Pb$_{3}$HfTi$_{2}$O$_{9}$ (space group Cmmm) was studied in SevenNet-0+D3(BJ) (machine-learned potential), where its volume per atom equals 13.0 Å3/atom.
Experimentally, SiC (P63mc) has a volume of 10.34 Å³/atom (diffraction). Within DFT (r2SCAN), wurtzite SiC is found to have a volume per atom of 10.3 Å3/atom.